[r2SCAN] Ca2NiOs3 (#194): average volume per atom = 17.2 Å³/atom
[HSE06] Cd3(CO3)2 (#167): average volume per atom = 15.2 Å³/atom
[r2SCAN] Sc4As3Se (#187): average volume per atom = 20.8 Å³/atom
[r2SCAN] GdAl35N36 (#156): formation enthalpy = -1.60 eV per atom
[HSE06] Ba5Nb2O9(O2) (#63): theoretical direct band gap = 4.13 eV, theoretical Eg (with SOC) = 4.10 eV
[r2SCAN] Tl2HfO3 (#63): average volume per atom = 18.7 Å³/atom
[r²SCAN+U, scaled to measurement] MgSO4 (I41/a): Mn²⁺ emission energy (r2SCAN+U) = 2.17 eV
[r2SCAN] Ti4Mo5Al23 (#123): bulk modulus K = 136 GPa
[r2SCAN] Na2Si2O5 (Pbam): formation enthalpy = -2.62 eV per atom; vs lab value: Na2Si2O5 (SOL-A): formation enthalpy = -590.36 kcal/mol, or -2.8445 eV/atom (298 K)
[r2SCAN] Mn5Fe2 (#15): magnetic moment = 0.00 μB/atom
[r2SCAN] Ti2Fe3Sb2 (#160): magnetic moment = 0.00 μB/atom
[r2SCAN] EuCo2B2 (#139): rigidity modulus = 86 GPa, E-modulus = 206 GPa
[r2SCAN] (10-12)-oriented Ag2CrS2F surface (#164) (remark: on (10−12), nearest to Cr and S): activation barrier Ea for H2(ads) dissociation calculated with the r2SCAN functional = 1.17 eV, activation barrier Ea for dissociative adsorption of H2(g) calculated with the r2SCAN functional = 1.08 eV, dissociative chemisorption energy of H2 with fragments on neighbouring sites at the r²SCAN level = 0.87 eV, transition-state energy ETS for dissociative adsorption of H2 (r²SCAN) = 1.08 eV
[r2SCAN] BaLaWReN6 (#146): average volume per atom = 13.6 Å³/atom
[r2SCAN] Pd5Cu4Be9 (P4/mmm): rigidity modulus = 69 GPa, E-modulus = 183 GPa
[RPA, on RPBE's structures] (110)-oriented RhSn2 surface (#140): OH adsorption energy (RPA) = 0.26 eV, E_ads(O) from the RPA = 0.55 eV, adsorption energy difference (O minus OH) in the random phase approximation = 0.29 eV
[HSE06+D3] silver iodide (#15): theoretical band-gap energy = 1.73 eV; vs lab value: AgI (wurtzite, P63mc): band gap = 2.8 eV (300 K)
[r2SCAN] (010)-oriented AlIr2O6 surface (#65): surface energy γ = 0.94 J m⁻²
[r²SCAN+rVV10] CuInTe2 (P41212): theoretical band-gap energy = 0.48 eV; vs lab value: CuInTe2 (I-42d): band gap = 0.98 eV
[r²SCAN+rVV10] RbInAs (#14): mass per unit volume = 4.68 g/cm^3, signed distance to the hull of all other phases (positive above) = 78 meV per atom, cohesive energy per atom = 2.66 eV per atom
[r²SCAN+rVV10] MgIn2SnN4 (#7): magnetic moment = 0.00 μB/atom
[r2SCAN] Ru4Al3 (R-3), (41-50) surface, slab: large: F adsorption energy (r2SCAN) = -0.95 eV
[r2SCAN] Mg4HfSn4GeF30 (#2): average volume per atom = 13.9 Å³/atom
[r²SCAN+U] PbNiV2O8 (#12): average volume per atom = 12.9 Å³/atom
[LDA against the same mixture relaxed again] Ba3In2N4 (C2/c), compare: mixture: LDA decomposition energy (compound minus competing-phase mixture) = 248 meV per atom
[r2SCAN] Mg3ZnO4 (Pm-3m): mass per unit volume = 4.46 g/cm^3, signed distance to the hull of all other phases (positive above) = 22 meV per atom, cohesive energy per atom = 4.86 eV per atom
[r2SCAN] Hf2N (I41/amd): bulk modulus K = 191 GPa
[r²SCAN+D4] germanium disulfide (#116): mass per unit volume = 3.09 g/cm^3, signed distance to the hull of all other phases (positive above) = 51 meV per atom; vs lab value: GeS2 (phase not stated): density = 2.94 g/cm³ (287 K)
[SCAN] Na8OS3 (#139): magnetic moment = 0.00 μB/atom
[r²SCAN+rVV10] Ba3Y2O5 (#139): formation enthalpy = -3.08 eV per atom
[r2SCAN] CaRu2Ge2 (P4/nmm): average volume per atom = 17.9 Å³/atom
[r²SCAN+rVV10] dhcp lanthanum: saturation magnetisation μ_0M_s = 0.00 T, absolute value of the spin polarization at EF = 0.00 %